First-principles data

Formula & Space group & Case & experiment & Functional & Volume per atom [Å³ per atom] \\
\hline
α-rhodium sesquioxide & - & (10-10) in-plane biaxial strain of -1.5% & - & DFT-PBE & 10.7 \\
FeGeSiO6 & P2 & - & - & MACE-MPA-0 (machine-learned potential) & 17.2 \\
CdHg2S3 & P3m1, no. 156 & - & - & SevenNet-0+D3(BJ) (machine-learned potential) & 25.8 \\
HfMoCN & Pm, no. 6 & (001) in-plane biaxial strain of +0.5% & - & PET-OMat-S (machine-learned potential) & 12.0 \\
MgSn3Zn2O6 & P3m1, no. 156 & - & - & r²SCAN+rVV10 & 15.8 \\
cobalt ferrite & Fd-3m, no. 227 & at p = 5 GPa & - & PET-OMat-S (machine-learned potential) & 10.0 \\
BeZnSe2 & P3m1, no. 156 & - & - & PET-MAD-S 1.6 (machine-learned potential) & 20.0 \\
copper indium oxide & P4mm, no. 99 & - & CuInO2 (R-3m): volume = 13.60 Å³/atom (diffraction) & SevenNet-l3i5 (machine-learned potential) & 13.9 \\
Sn5MgO6 & P4mm, no. 99 & at p = 6 GPa & - & PET-MAD-S 1.6+D3(BJ) (machine-learned potential) & 14.9 \\
B2NP & R3m & - & - & MACE-MPA-0 (machine-learned potential) & 9.0 \\
ZrTi3Si3Ge & Pm & +3.6% biaxial strain in the (001) plane & - & DFT-PBEsol & 16.2 \\
rock-salt titanium mononitride & - & (001) in-plane biaxial strain of +2% & unstrained TiN (Fm-3m): volume = 9.49 Å³/atom (diffraction) & DFT-PBEsol & 9.6 \\
15R-carborundum & - & (0001) in-plane biaxial strain of -1% & unstrained SiC (P3m1): volume = 10.34 Å³/atom (diffraction) & GFN1-xTB (tight binding) & 11.1 \\
K2ClBr & R-3m & - & - & DFT-PBE & 34.9 \\
FeB-type titanium monosilicide & Pnma, no. 62 & - & - & DFT (r2SCAN) & 14.8 \\
breithauptite (nickel monoantimonide) & - & uniaxial strain ε = +1% along [0001] & unstrained NiSb (P63/mmc): volume = 17.22 Å³/atom (diffraction) & DFT (LDA) & 16.4 \\
3R-molybdenum(IV) selenide & R3m, no. 160 & (0001) in-plane biaxial strain of -3% & - & PET-MAD-S 1.6+D3(BJ) (machine-learned potential) & 19.7 \\
face-centered cubic metallic lead & - & at p = 1 GPa & Pb (Fm-3m) at ambient pressure: volume = 30.33 Å³/atom (diffraction) & PET-OMAD-S (machine-learned potential) & 29.3 \\
RuIr & P-6m2 & +1% biaxial strain in the (10-10) plane & - & DFT-PBE & 14.3 \\
CrAs & P63/mmc & - & CrAs (Pnma): volume = 15.57 Å³/atom (diffraction) & DFT-PBE & 16.2 \\
Cu2SSe & P3m1, no. 156 & at p = 15 GPa & - & DFT-PBEsol & 15.8 \\
PbZnTe2 & I4/mcm, no. 140 & at p = 8 GPa & - & r²SCAN+SOC & 25.0 \\
In2NP & P-4m2, no. 115 & - & - & DFT (r2SCAN) & 20.2 \\
zinc-blende gallium(III) nitride & - & (001) in-plane biaxial strain of +2.4% & unstrained GaN (P63mc): volume = 11.52 Å³/atom (diffraction) & GFN1-xTB (tight binding) & 13.2 \\
SnGe & R3m, no. 160 & (0001) in-plane biaxial strain of +0.8% & - & PBE+D3 & 30.7 \\
Cd2HgTe3 & F222, no. 22 & - & - & DFT-PBE & 36.4 \\
SiGe7 & Cm, no. 8 & - & - & Tersoff (force field) & 22.3 \\
TaPI & P-6m2 & P-6m2 order with 30% unlike pairs & - & PBE+D3(BJ) & 21.2 \\
ST12 germanium & - & - & volume = 20.45 Å³/atom (diffraction) & DFT-PBE & 21.6 \\
Ru4RhCoAl6 & P4mm & +0.75% biaxial strain in the (001) plane & - & DFT-PBEsol & 13.1 \\
Fe3Co2Pd7 & P-4m2, no. 115 & - & - & MACE-MPA-0 (machine-learned potential) & 14.1 \\
barium nickel vanadate & R-3, no. 148 & - & volume = 12.55 Å³/atom (diffraction) & DFT-PBEsol & 12.2 \\